Simulation summary

Sr2Ni2As2N [C2/m]
functional: r2SCAN-L
electronic density of states near the Fermi level (within about 0.2 eV): 0.609 states/eV per atom

Ga₂NbTiAs₂ [P4mm]
functional: revTPSS
electronic density of states near the Fermi level (within about 0.2 eV): 0.484 states/eV per atom

V5Se2S2 [C2/m]
functional: DFT (PBEsol)
electronic density of states near the Fermi level (within about 0.2 eV): 0.656 states/eV per atom

gamma-SnCu₃ [Fm-3m], external pressure of 12 GPa
functional: TM
electronic density of states near the Fermi level (within about 0.2 eV): 0.195 states/eV per atom
Fermi-surface average of vF: 12.87 10⁵ m/s

In₃AuPt₂Gd₃ [P-62m], in the La₃Pt₂AuIn₃ lattice
functional: DFT (r2SCAN)
electronic density of states near the Fermi level (within about 0.2 eV): 0.593 states/eV per atom
degree of spin polarisation around EF: -10.32 %
largest on-site spin moment: 7.200 μB

In₄Ir₂Mn [R-3m]
functional: vdW-DF-cx
remark: not the ground state
electronic density of states near the Fermi level (within about 0.2 eV): 0.346 states/eV per atom
degree of spin polarisation around EF: -31.50 %
largest on-site spin moment: 3.523 μB

NiTbC₂ [Amm2]
functional: PBEsol+U
electronic density of states near the Fermi level (within about 0.2 eV): 0.324 states/eV per atom
Fermi-surface average of vF: 3.561 10⁵ m/s
degree of spin polarisation around EF: 12.09 %
largest on-site spin moment: 5.947 μB

PtCo [P-3m1]
functional: PBEsol+SOC
electronic density of states near the Fermi level (within about 0.2 eV): 0.744 states/eV per atom
largest on-site spin moment: 1.829 μB
largest orbital moment magnitude on any atom: 0.082 μB
experiment: PtCo (CuAuI type, P4/mmm): ordered moment 1.6 μB (for Co, ordered)

CoSmGe [P4/nmm]
functional: DFT (r2SCAN)
electronic density of states near the Fermi level (within about 0.2 eV): 1.630 states/eV per atom
degree of spin polarisation around EF: 61.53 %
largest on-site spin moment: 5.422 μB

Co₃RuNbTa [R3m]
functional: DFT (LDA)
electronic density of states near the Fermi level (within about 0.2 eV): 1.581 states/eV per atom
largest on-site spin moment: 0.000 μB

FeNi₃ [P6₃/mmc]
functional: PBEsol+SOC
electronic density of states near the Fermi level (within about 0.2 eV): 0.836 states/eV per atom
largest on-site spin moment: 2.803 μB
largest orbital moment magnitude on any atom: 0.054 μB
experiment: FeNi3 (phase not stated): ordered moment 2.97 μB (for Fe, ordered alloy, order about 0.9 assumed, neutron diffraction)

Ti₄MoN₅ [I4/mmm]
functional: TM
electronic density of states near the Fermi level (within about 0.2 eV): 0.431 states/eV per atom

Al₃CuPt [I4mm]
functional: DFT (r2SCAN)
electronic density of states near the Fermi level (within about 0.2 eV): 0.239 states/eV per atom

GaAgMgBa [R3m]
functional: DFT (r2SCAN)
electronic density of states near the Fermi level (within about 0.2 eV): 0.599 states/eV per atom
Fermi-surface average of vF: 3.620 10⁵ m/s

PtLaSn₂ [Cmcm]
functional: BEEF-vdW
electronic density of states near the Fermi level (within about 0.2 eV): 0.424 states/eV per atom

Ir₂FeMo [P4/mmm], ε_[001] = -1.2%, uniaxial
functional: mTASK
electronic density of states near the Fermi level (within about 0.2 eV): 0.575 states/eV per atom
Fermi-surface average of vF: 4.628 10⁵ m/s

Au2SnSb [P4/mmm], +0.8% uniaxial strain along [110]
functional: DFT (PBEsol)
electronic density of states near the Fermi level (within about 0.2 eV): 0.441 states/eV per atom
Fermi-surface average of vF: 11.43 10⁵ m/s
energy difference ΔE with respect to the unstrained lattice: 0.826 meV per atom
σ (uniaxial, tension positive): 1.384 GPa

LaAg2Zn [C2/c]
functional: hybrid DFT (HSE06)
electronic density of states near the Fermi level (within about 0.2 eV): 0.386 states/eV per atom

InPt₆Mn [P4/mmm]
functional: DFT (r2SCAN)
electronic density of states near the Fermi level (within about 0.2 eV): 0.759 states/eV per atom
degree of spin polarisation around EF: 14.43 %
largest on-site spin moment: 4.047 μB

Hf₂La₄O [I4/mmm]
functional: DFT (PBEsol)
electronic density of states near the Fermi level (within about 0.2 eV): 1.127 states/eV per atom

C15 NbCo2 [Fd-3m]
functional: DFT (PBEsol)
electronic density of states near the Fermi level (within about 0.2 eV): 1.573 states/eV per atom
shear modulus (VRH average): 130.3 GPa
aggregate Young's modulus Y (VRH): 335.0 GPa
elastic stiffness coefficient c11: 402.1 GPa
elastic stiffness coefficient c12: 189.8 GPa
elastic stiffness coefficient c44: 149.3 GPa
experiment: Young's modulus 290 GPa (nanoindentation)

W3Au [Pm-3n], +1.6% uniaxial strain along [111]
functional: DFT (PBEsol)
remark: doubtful
electronic density of states near the Fermi level (within about 0.2 eV): 0.623 states/eV per atom

PbMn₄Sr₂Si₃ [Amm2], in the Sr₂Mn₄Si₃Ge lattice
functional: BEEF-vdW
electronic density of states near the Fermi level (within about 0.2 eV): 0.475 states/eV per atom
degree of spin polarisation around EF: 9.65 %
largest on-site spin moment: 2.034 μB

tin ditelluride [P6₃mc]
functional: DFT (LDA)
remark: doubtful
electronic density of states near the Fermi level (within about 0.2 eV): 0.476 states/eV per atom

BiLi₃Te₄ [I4/mmm]
functional: DFT (r2SCAN)
remark: doubtful
electronic density of states near the Fermi level (within about 0.2 eV): 0.895 states/eV per atom

SrP [P6₃/mmc], wurtzite starting geometry
functional: DFT (LDA)
electronic density of states near the Fermi level (within about 0.2 eV): 1.689 states/eV per atom
Fermi-surface average of vF: 1.823 10⁵ m/s

Au₂NiCo₃Mn₂N [Fmm2], -0.75% (001) biaxial strain
functional: hybrid DFT (HSE06)
electronic density of states near the Fermi level (within about 0.2 eV): 0.345 states/eV per atom
degree of spin polarisation around EF: -43.64 %
largest on-site spin moment: 3.659 μB

In₂Y₂La₂O [I4/mmm]
functional: optB86b-vdW
electronic density of states near the Fermi level (within about 0.2 eV): 0.681 states/eV per atom

Pd₄Pt₂TiZr [P4/mmm]
functional: DFT (PBEsol)
electronic density of states near the Fermi level (within about 0.2 eV): 0.377 states/eV per atom

Al₃Ga₂PdHg₃ [P-62m]
functional: DFT (r2SCAN)
remark: doubtful
electronic density of states near the Fermi level (within about 0.2 eV): 0.368 states/eV per atom

Sn₃Ag₂Co₂ [Amm2]
functional: DFT (PBEsol)
electronic density of states near the Fermi level (within about 0.2 eV): 0.874 states/eV per atom
degree of spin polarisation around EF: -49.76 %
largest on-site spin moment: 0.709 μB

AgPt₄Y [F-43m]
functional: DFT (PBEsol)
electronic density of states near the Fermi level (within about 0.2 eV): 0.680 states/eV per atom
shear modulus (VRH average): 81.04 GPa
aggregate Young's modulus Y (VRH): 213.4 GPa
elastic stiffness coefficient c11: 278.2 GPa
elastic stiffness coefficient c12: 151.4 GPa
elastic stiffness coefficient c44: 95.52 GPa